Calculated properties

1. orthorhombic Ag$_{2}$ZnGa (space group Cmmm): MACE-MPA-0 (machine-learned potential) G$_{H}$ 12.00 GPa, E$_{VRH}$ 33.97 GPa, Hill-averaged Poisson ratio 0.416, aggregate compressional wave velocity V$_{P}$ 3.108 km s⁻¹, S-wave velocity of the polycrystalline material 1.179 km s⁻¹, Debye temperature Θ$_{D}$ from the average sound velocity 155.3 K
2. ScSi (space group Pnma): LDA (VWN) calculated energy gap 0.00 eV; vs expt.: ScSi (Cmcm): band gap = 0 eV (metallic, no gap)
3. tetragonal Pt$_{2}$InSn (space group P4/mmm): HSE D(E) averaged from about 0.2 eV below to about 0.2 eV above E$_{F}$ 0.265 states/eV per atom, mean Fermi speed 9.944 10⁵ m/s
4. trigonal Sc$_{3}$HfSb$_{2}$C$_{2}$ (space group P3m1): SevenNet-l3i5 (machine-learned potential) elastic stiffness constant C$_{44}$ 50.23 GPa, Hill-averaged Poisson ratio 0.301, aggregate compressional wave velocity V$_{P}$ 5.015 km s⁻¹, S-wave velocity of the polycrystalline material 2.674 km s⁻¹, Debye temperature Θ$_{D}$ from the average sound velocity 338.8 K
5. BeCuAgGeTe4 (space group I-4): r2SCAN+SOC calculated energy gap 0.00 eV
6. orthorhombic LaZnSi (space group Imma): MACE-MPA-0 (machine-learned potential) formation energy per atom -0.58 eV atom⁻¹
7. tetragonal Fe$_{5}$Al$_{4}$Si (space group P4/mmm), -3% biaxial strain in the (110) plane: r2SCAN+SOC D(E) averaged from about 0.2 eV below to about 0.2 eV above E$_{F}$ 0.791 states/eV per atom, largest single-site spin moment (m$_{max}$) 0.865 Bohr magnetons, magnitude of the largest atomic orbital magnetic moment 0.041 Bohr magnetons
8. trigonal CsZnBiBr$_{6}$ (space group P312), on the lattice of CsCdBiBr6: HSE calculated lowest direct bandgap 4.360 eV
9. orthorhombic VWCN (space group Amm2): GGA-PBEsol calculated energy gap 0.00 eV
10. anatase-type ZrO$_{2}$, +2.4% biaxial strain in the (110) plane, other dimensions held: GGA-PBEsol calculated lowest direct bandgap 3.950 eV; vs expt.: unstrained ZrO2 (monoclinic, P21/c): smallest direct gap = 5.3 eV (electron energy loss spectroscopy)
11. tetragonal MgYNO (space group P4/mmm): LDA (remark: doubtful: it includes the strain energy of another functional's geometry) formation energy per atom -2.40 eV atom⁻¹
12. hexagonal La$_{2}$PdCuGe$_{2}$ (space group P$\bar{6}$m2): PET-OMat-S (machine-learned potential) G$_{H}$ 25.73 GPa, E$_{VRH}$ 69.32 GPa, elastic stiffness constant C$_{11}$ 127.2 GPa, elastic stiffness constant C$_{12}$ 73.57 GPa, elastic stiffness constant C$_{13}$ 56.72 GPa, elastic stiffness constant C$_{33}$ 81.00 GPa
13. Pb2ZnS3 (space group Cmcm): HSE calculated lowest direct bandgap 1.701 eV
14. orthorhombic Rb$_{2}$AuBi (space group Cmcm): r²SCAN calculated lowest direct bandgap 1.164 eV
15. tetragonal CsKRb$_{2}$Mg$_{4}$Sb$_{4}$ (space group I4mm): r²SCAN V/N 34.4 Å^3/atom
16. tetragonal Pd$_{5}$Ag$_{4}$ (space group I4/mmm): MACE-MPA-0 (machine-learned potential) formation energy per atom -0.03 eV atom⁻¹
17. NaBaAgPbSe4 (space group I-4): GGA-PBEsol (remark: doubtful: the gap is so narrow that the bands may be inverted) CBM effective mass 0.22 m₀
18. Pt2Cl5F3 (space group Cm): GGA-PBEsol (remark: doubtful) direction-averaged hole mass m$_{h}$ (harmonic mean) 2.224 m₀
19. orthorhombic BaGa (space group Imma): LDA D(E) averaged from about 0.2 eV below to about 0.2 eV above E$_{F}$ 0.665 states/eV per atom, mean Fermi speed 4.092 10⁵ m/s
20. hexagonal HfB$_{2}$, +2% uniaxial strain along [1-100]: rSCAN calculated energy gap 0.00 eV; vs expt.: unstrained HfB2 (P6/mmm): band gap = 0 eV (a metal, no gap)
21. 4H-ZnS (space group P63mc), +3.6% biaxial strain in the (0001) plane, other dimensions held: MN15 calculated lowest direct bandgap 4.521 eV; vs expt.: unstrained ZnS (4H, P63mc): band gap = 3.85 eV
22. trigonal CsGaSbH (space group P3m1): GGA-PBEsol (remark: without LO-TO splitting) ω$_{max}$(Γ) 1584 1/cm
23. orthorhombic Ir$_{5}$RhCo$_{4}$ (space group Amm2): PET-OMat-S (machine-learned potential) bulk modulus 236 GPa
24. tetragonal ScMnAsO (space group P4/nmm): HSE magnetic moment 1.18 μ_B/atom
25. orthorhombic Ca$_{2}$AlNO$_{2}$ (space group Cmc2$_{1}$): MS1 calculated energy gap 2.67 eV
26. bismite (Bi$_{2}$O$_{3}$): GGA-PBEsol calculated lowest direct bandgap 2.405 eV; vs expt.: Bi2O3 (β, tetragonal, P-421c): band gap = 2.58 eV
27. 2H-ZnSe: LDA elastic stiffness constant C$_{33}$ 135.9 GPa, elastic stiffness constant C$_{44}$ 24.98 GPa, Hill-averaged Poisson ratio 0.315, aggregate compressional wave velocity V$_{P}$ 4.494 km s⁻¹, S-wave velocity of the polycrystalline material 2.336 km s⁻¹, Debye temperature Θ$_{D}$ from the average sound velocity 278.9 K; vs expt.: ZnSe (F-43m): Poisson's ratio = 0.28 (polycrystal, CVD), longitudinal speed of sound = 4.58 km/s, transverse speed of sound = 2.46 km/s, Debye temperature = 275 K (low-temperature limit)
28. trigonal TiZr$_{2}$MoN$_{4}$ (space group P3m1), on the lattice of TiNb2MoN4: HSEsol D(E) averaged from about 0.2 eV below to about 0.2 eV above E$_{F}$ 0.191 states/eV per atom, spin polarisation near the Fermi level -12.06 %, largest single-site spin moment (m$_{max}$) 0.452 Bohr magnetons
29. trigonal zirconium niobium rhenium sulfide ZrNb2ReS8 (space group P3m1), biaxial ε∥ = +1.6%, (0001) plane: LDA magnetic moment 0.00 μ_B/atom
30. trigonal Nb$_{2}$Ru (space group P$\bar{3}$m1), at 4 GPa: r²SCAN volumetric strain -1.676 %
31. CaNiAg (space group Imma): HSE D(E) averaged from about 0.2 eV below to about 0.2 eV above E$_{F}$ 0.336 states/eV per atom
32. trigonal MgCdHgTe$_{3}$ (space group P3m1): GGA-PBEsol G$_{H}$ 13.13 GPa, E$_{VRH}$ 35.49 GPa, elastic stiffness constant C$_{11}$ 62.17 GPa, elastic stiffness constant C$_{12}$ 31.75 GPa, elastic stiffness constant C$_{13}$ 26.93 GPa